Simulation summary

ordered AlAs0.75Sb0.25 (space group P-4m2) was studied in hybrid DFT (HSE06), where its calculated band-gap energy equals 1.68 eV.
CsRb3K2As2 (space group P3m1) (+2% uniaxial strain along [0001]) was studied in rev-vdW-DF2, where its calculated band-gap energy equals 0.00 eV.
ScCoFeGe2 (space group F222) was studied in AM05, where its calculated band-gap energy equals 0.00 eV.
Na2WO4 (sodium wolframate) (space group I-42m) was studied in HSE12, where its calculated band-gap energy equals 6.76 eV.
post-perovskite MgGeO3 (space group Cmcm) was studied in DFT (r2SCAN), where its calculated band-gap energy equals 3.68 eV. In the lab, MgGeO3 (Pbca) shows an optical gap of 5.68 eV (polycrystal, 295 K, diffuse reflectance).
Within hybrid DFT (HSE06), TiPtSi (space group F-43m) (+3% biaxial strain in the (110) plane, other dimensions held) is found to have a calculated band-gap energy of 1.43 eV.
hollandite TiO2 (space group I4/m) was studied in r²SCAN+D3(BJ), where its calculated band-gap energy equals 3.04 eV. In experiments on TiO2 (phase not stated), the band gap is 3.0 eV (bulk).
Within r²SCANh, ZnIn2TiO6 (space group R3) (-3% uniaxial strain along [0001]) is found to have a calculated band-gap energy of 3.75 eV.
V2Fe (space group P-3m1) (on the lattice of V2Ru) was studied in HISS+SOC, where its calculated band-gap energy equals 0.00 eV.
RbNa2AgO2 (space group Pnnm) was studied in PBE0+SOC, where its calculated band-gap energy equals 3.83 eV.
Within HSE03, AlN (space group F-43m) (+1% biaxial strain in the (001) plane) is found to have a calculated band-gap energy of 4.20 eV. Measurements on unstrained AlN (zinc blende, F-43m) find a band gap of 5.34 eV (indirect).
HfMoSe4 (space group C2/m) was studied in rVV10, where its calculated band-gap energy equals 0.00 eV.
ordered Hf0.5Zr0.5O2 (space group I41/a) was studied in sX-LDA, where its calculated band-gap energy equals 5.74 eV.
Within LAK, InAl2NAs2 (space group Imm2) (on the lattice of InAl2NP2) is found to have a calculated band-gap energy of 1.09 eV.
CuAl7 (space group Fm-3m) (on the lattice of AgAl7) was studied in r²SCAN+SOC, where its calculated band-gap energy equals 0.00 eV.
Within DFT (r2SCAN), Mg2SnGeP4 (space group I-4) is found to have a calculated band-gap energy of 1.88 eV.
Within DD-r²SCANH, rhombohedral Al4C3 (space group R-3m) (+0.75% biaxial strain in the (11-20) plane) is found to have a calculated band-gap energy of 2.34 eV. Measurements on unstrained Al4C3 (R-3m) find a band gap of 3.0 eV (approximate value).
Within MN12-L, Fr4ZnP2 (space group R-3m) is found to have a calculated band-gap energy of 0.00 eV.
K2AgSbO4 (space group I-4) (+1% biaxial strain in the (001) plane) was studied in DFT-LDA, where its calculated band-gap energy equals 0.58 eV.
La3Si2N3O4 (space group I-4m2) was studied in vdW-DF3-opt2, where its calculated band-gap energy equals 1.02 eV.
Within r²SCAN+SOC, NiPt2 (space group I4/mmm) is found to have a calculated band-gap energy of 0.00 eV.
Within r²SCAN+D3(BJ), RbCsCd2As2 (space group P-3m1) is found to have a calculated band-gap energy of 0.17 eV.
Na2Mg2SbAs (space group P4/nmm) (2 + 2 superlattice) was studied in r²SCAN+rVV10, where its calculated band-gap energy equals 1.46 eV.
Within r²SCAN0, InAlPSb (space group R3m) is found to have a calculated band-gap energy of 1.17 eV.
ZnMoN2 (space group P63mc) (+3% biaxial strain in the (10-10) plane, other dimensions held) was studied in DFT (PBEsol), where its calculated band-gap energy equals 0.00 eV.
Within hybrid DFT (HSE06), TiPtHg (space group P4/nmm) (+2.4% shear strain between [100] and [001]) is found to have a calculated band-gap energy of 0.00 eV.
NaIn2GaI4 (space group P2/m) (-0.75% uniaxial strain along [001]) was studied in hybrid DFT (HSE06), where its calculated band-gap energy equals 1.88 eV.
Au2AgGa2 (space group P-3m1) was studied in r²SCAN-L, where its calculated band-gap energy equals 0.00 eV.
HfZrBr8 (space group P2) was studied in DFT-LDA, where its calculated band-gap energy equals 2.82 eV.
WCrB2 (space group Amm2) was studied in OFR2, where its calculated band-gap energy equals 0.00 eV.
Within mBJ, Cs2PbS2O8 (space group R-3m) is found to have a calculated band-gap energy of 6.02 eV.
Within HISS, TeO2 (tellurium(IV) oxide) (space group C2) is found to have a calculated band-gap energy of 4.94 eV. Experiment gives TeO2 (amorphous) an optical gap of 3.79 eV (bulk glass).